Computed values

MnFe2Pt (Pmm2), -1.5% uniaxial strain along [010] / revTPSS / magnetic moment per atom 2.35 Bohr magnetons per atom
2H-TaS₂, external pressure of 3 GPa / optB88-vdW / average DOS within approximately ±0.2 eV of the Fermi level 0.764 states/eV per atom
Pt₂NiCu₉ (P4/mmm, tetragonal) / DFT-PBEsol / theoretical bandgap 0.00 eV
delta-MoN (P6₃mc, hexagonal), +2.25% [0001]/[11̄00] shear strain / DFT (LDA) / average DOS within approximately ±0.4 eV of the Fermi level 0.399 states/eV per atom
ZrTi₃Si₃Ge (Pm, monoclinic), (001) biaxial strain, ε = +1.2% / DFT-PBEsol / average DOS within approximately ±0.2 eV of the Fermi level 0.372 states/eV per atom / strain-induced change in total energy 3.503 meV per atom / average in-plane stress (tensile positive) 3.115 GPa
AlB₃As₄ (Imm2, orthorhombic) / GFN1-xTB (tight binding) (remark: doubtful: it relaxed to a cell whose proportions differ from the given one's by over 8%) / atomic volume 16.7 Å³ per atom
SrPbPI (Pmm2, orthorhombic), lattice parameters set to SrPbAsI values / PBE+D3(BJ) / ⟨d_NN⟩ 2.911 angstrom / average distance from the P site to its 4 nearest neighbors 2.849 angstrom
Y₂OSe₂ (Pnma, orthorhombic) / DFT-PBEsol / ΔH_f -2.55 eV atom⁻¹
LaBi₂TiO₆ (R3, rhombohedral) / DFT (LDA) / average DOS within approximately ±0.2 eV of the Fermi level 0.223 states/eV per atom
Ga₂TiO₅ (C2/c, monoclinic) / optB88-vdW / electron band mass 1.16 m_0
ScMn₃Ga₇ (C2, monoclinic) / DFT-PBE / max. atomic spin moment m_s 2.730 Bohr magnetons
Pb₃ZrTi₂O₉ (Pmm2, orthorhombic) / GLLB-SC (remark: doubtful) / electron band mass 1.56 m_0
SnBiSbS₄, sheet / DFT-r2SCAN / theoretical minimum vertical band gap 1.046 eV
RbAgGeF6 (P3m1), -0.8% uniaxial strain along [0001] / HSE06@PBE / theoretical bandgap 5.04 eV
ordered NiSe₀.₅S₀.₅ (P6̄m2, hexagonal) / DFT-PBEsol / ΔH_f -0.32 eV atom⁻¹
SrRuSe₃ (Pm3̄m, cubic) / SevenNet-l3i5 (machine-learned potential) / G_H 4.48 GPa / Young's modulus (Voigt–Reuss–Hill average) 13.11 GPa / second-order elastic constant C11 63.71 GPa / second-order elastic constant C12 59.39 GPa / second-order elastic constant C44 7.26 GPa / Voigt-Reuss-Hill Poisson ratio ν_VRH 0.464
Li3Cl2Br (P-6m2) / MS2 / atomic volume 18.1 Å³ per atom
YPdGe (F4̄3m, cubic) / DFT-PBE / atomic volume 22.2 Å³ per atom
ordered In₀.₂₅Ga₀.₇₅Se (Cm, monoclinic) / rev-vdW-DF2 / electron band mass 0.08 m_0
ZrWHfC3 (P3m1) / PET-OMAD-S (machine-learned potential) / G_H 173.6 GPa / Young's modulus (Voigt–Reuss–Hill average) 427.9 GPa / second-order elastic constant C11 488.3 GPa / second-order elastic constant C12 144.3 GPa / second-order elastic constant C13 169.8 GPa / second-order elastic constant C33 450.9 GPa; vs lab value: ZrWHfC3 (alloy, Fm-3m): Young's modulus = 443 GPa (ultrasonic)
fluorite-type PtGa₂ (Fm3̄m, cubic), lattice parameters set to AuGa₂ values / DFT-r2SCAN / average DOS within approximately ±0.2 eV of the Fermi level 0.414 states/eV per atom / average electron speed at the Fermi level 9.942 10⁵ m/s
PtPd₃SiGe₃ (Pm, monoclinic) / DFT-PBEsol / average distance from the Pd site to its 10 nearest neighbors 2.709 angstrom
CdCu₃S₄ (P3m1, trigonal) / DFT-PBEsol / ΔH_f -0.27 eV atom⁻¹
W₂MoCo₂₀C₆ (Fm3̄m, cubic) / DFT-PBE / magnetic moment per atom 0.35 Bohr magnetons per atom